According to CHGNet 0.3.0 (machine-learned potential), rhombohedral antimony (+2% equibiaxial strain in (0001)) (remark: without LO-TO splitting) has a top optical phonon of 68 cm-1. In experiments on unstrained Sb (A7 (Sb-I), R-3m), the highest zone-centre phonon is 149.8 cm⁻¹ (300 K, Raman spectroscopy).
According to r²SCAN, La3Ti2FeO9 [P4/mmm, tetragonal] (under an applied pressure of 16 GPa) has a density of states within about 0.4 eV of the Fermi level of 0.196 states/eV per atom.
At the LDA level, wurtzite aluminum nitride [P63mc, hexagonal] (remark: without LO-TO splitting) shows a top optical phonon of 736 cm-1. As measured, AlN (F-43m) has a highest zone-centre phonon of 646 cm⁻¹ (film, infrared spectroscopic ellipsometry).
According to BKS (force field), alpha-quartz silica (ε_[0001] = -1%, uniaxial) has a volume of 12.6 Å³/atom. As measured, unstrained SiO2 (P3121) has a volume of 12.58 Å³/atom (diffraction).
At the GGA-PBEsol level, MgGeN2 [P3m1] (-2.25% biaxial strain in the (0001) plane) shows a lattice constant a of 3.141 Å, a lattice constant c of 5.443 Å, a density of 4.463 g/cm³, a mean distance to the nearest neighbour of 1.867 Å, a longest distance from N to its first shell of neighbours of 2.146 Å and a strain normal to the (0001) plane of 1.112 %. Measurements on unstrained MgGeN2 (Pna21) find a density of 4.41 g/cm³ (X-ray density, X-ray powder diffraction).
At the GGA-PBE level, Ga3PAs2 [P3m1] shows a volume of 22.7 Å³/atom.
According to SevenNet-0 (machine-learned potential), In8P3As2Sb3 [Pm, monoclinic] (+3% equibiaxial strain in (100)) has a volume of 31.8 Å³/atom.
According to GGA-PBEsol, a 2D sheet of HfMoS4 has a work function of 6.16 eV.
At the GGA-PBE level, LaAg3Si2 [P6/mmm, hexagonal] shows a volume of 20.0 Å³/atom.
According to r²SCAN, AlCu [P-6m2, hexagonal] (under uniaxial strain of +2% in the [1-100] direction, other dimensions fixed) has a density of states within about 0.2 eV of the Fermi level of 0.230 states/eV per atom, a mean Fermi velocity of 8.546 10⁵ m/s, an energy relative to the unstrained cell of 2.734 meV/atom and a uniaxial stress, positive in tension of 3.257 GPa.
According to PBE+D3, LiNbO3-type ZnGeO3 [R3c] (+2% biaxial strain in the (0001) plane, other dimensions held) has a mean electron mass of 0.16 m_e.
At the MACE-MPA-0 (machine-learned potential) level, Sr2PbTiO6 [P4/mmm] shows an elastic constant C44 of 62.41 GPa, a Poisson's ratio (Hill average) of 0.263, a longitudinal speed of sound in a polycrystal of 6.062 km/s, a transverse speed of sound in a polycrystal of 3.439 km/s and an elastic Debye temperature of 472.3 K.